With DFT (LDA), we obtain for MnZnS2 (space group P4/mmm) a lowest optical phonon frequency at Γ (imaginary shown as negative) of 75.67 1/cm.
Calculations on a neutral Al vacancy in a sheet of MgAl2H8 (44-atom cell) with DFT-PBE yield a total spin magnetic moment of the cell of 3 μB and a highest spin moment of any atom of 0.913 μB.
With PET-MAD-S 1.6 (machine-learned potential), we obtain for InGaAlN₃ (space group Cm) a bulk modulus of 179 GPa.
Calculations on aluminum arsenide with DFT-PBEsol yield an average volume per atom of 23.2 A^3/atom. When it is measured, the volume is 22.67 Å³/atom (diffraction).
With DFT-PBE, we obtain for a tellurium-on-arsenic substitution (Te_As) in Li₄Zn₄As₃P (space group P4̄3m) (substituted fraction x = 1/6) a length of lattice vector a of 6.012 Å, a mean dopant-site bond length (CN = 8) of 2.818 Å and a relative change in volume per atom of 4.971 %.
With DFT-PBE, we obtain for B27 iron monoboride a length of lattice vector a of 5.443 Å, a length of lattice vector b of 2.948 Å, a lattice constant c of 4.005 Å, a density of 6.891 g/cc, an average nearest-neighbor distance ⟨dNN⟩ of 1.968 Å and a shortest interatomic contact of 1.792 Å. Measurements on it find a = 5.505 Å (powder XRD, on the paper's own axes) and a density of 6.73 g/cm³ (orthorhombic).
With DFT (r2SCAN), we obtain for ordered NbAs₁.₅P₀.₅ (space group Cm) an average volume per atom of 17.7 A^3/atom.
With SevenNet-l3i5 (machine-learned potential), we obtain for Hg substituting for Na in NaHTeO4 (space group P21/c) (1 in 4) a substitution energy of 2.89 eV.
Calculations on the (112̄0) facet of MoRu (space group P6̄m2) (film thickness 5.5 Å) with DFT-PBE yield a work function φ of 4.43 eV.
With SevenNet-0 (machine-learned potential), we obtain for CoNiB (space group Fmmm) (remark: without LO-TO splitting) an ω_max(Γ) of 501 1/cm.
Calculations on the (110) surface of half-Heusler ScPdSb (space group F-43m) (11.1 Å film) with DFT-PBEsol yield a surface energy per unit area of 1.40 J/m^2.
With DFT (LDA), we obtain for RbKBrI (space group R3m) a length of lattice vector a of 4.759 Å and a lattice constant c of 23.49 Å.
Calculations on NaCuCl₂ (space group P3m1) with DFT-PBE yield a lowest optical phonon frequency at Γ (imaginary shown as negative) of 22.49 1/cm.
Calculations on the (010) facet of ordered W₀.₇₅Mo₀.₂₅Si₂ (space group Cmmm) (film thickness 11.8 Å) with vdW-DF-cx yield a work function φ of 4.48 eV.
Calculations on Ga substituting for Al (site 1 of 2) in Li9Al4 (space group P-1) (1 in 8) with SevenNet-0 (machine-learned potential) yield a substitution energy of -0.38 eV.
With DFT-PBE, we obtain for SnSiGe2 (space group Cm) an average distance between Ge and its 4 nearest neighbours of 2.562 Å.
Calculations on a fluorine-on-nitrogen substitution (F_N) in Ta₆CN₂ (space group P3̄1m) (substituted fraction x = 1/6) with DFT-PBE yield a density of electronic states g(E) within roughly 0.4 eV on either side of the Fermi level of 0.404 states/eV per atom.
With DFT (r2SCAN), we obtain for AlB₃Sb₃As (space group R3m) (remark: doubtful: it includes the strain energy of another functional's geometry) a mixing enthalpy with respect to P4̄3m AlB₃Sb₄ and P4̄3m AlB₃As₄ of 37.58 meV/atom.
With PBE0, we obtain for MgCdZn₂O₄ (space group P3m1) a calculated largest gap near EF of 2.623 eV and a calculated HOMO-LUMO gap of 2.623 eV.
With DFT-PBE, we obtain for a neutral tellurium antisite on the nickel site (Te_Ni) in NiAs-type nickel(II) telluride (in-plane strain: +0.5% biaxial, plane: (0001), cell size: 32 atoms, μ_Te at the Te-rich limit) (remark: doubtful: it includes the strain energy of another functional's geometry) a formation enthalpy of 4.19 eV.
Calculations on Ag substituting for Ir in SrIr2 (space group Fd-3m) (1 in 16) with DFT-PBEsol yield a length of lattice vector a of 7.673 Å, a mean dopant-site bond length (CN = 6) of 2.805 Å and a relative change in volume per atom of 1.013 %.
With HSE06@PBE, we obtain for a (001) slab of strontium telluride (roughly 13 Å in thickness, outermost Sr sites occupied by Sn) an ionization potential (IP) of 4.99 eV.
With LAK, we obtain for a neutral missing cadmium atom (V_Cd) in a sheet of cadmium fluoride (36-atom host supercell) a work function φ of 9.29 eV.
Calculations on D019 Mg₃Sn with DFT-PBEsol (remark: without LO-TO splitting) yield an ω_max(Γ) of 250 1/cm.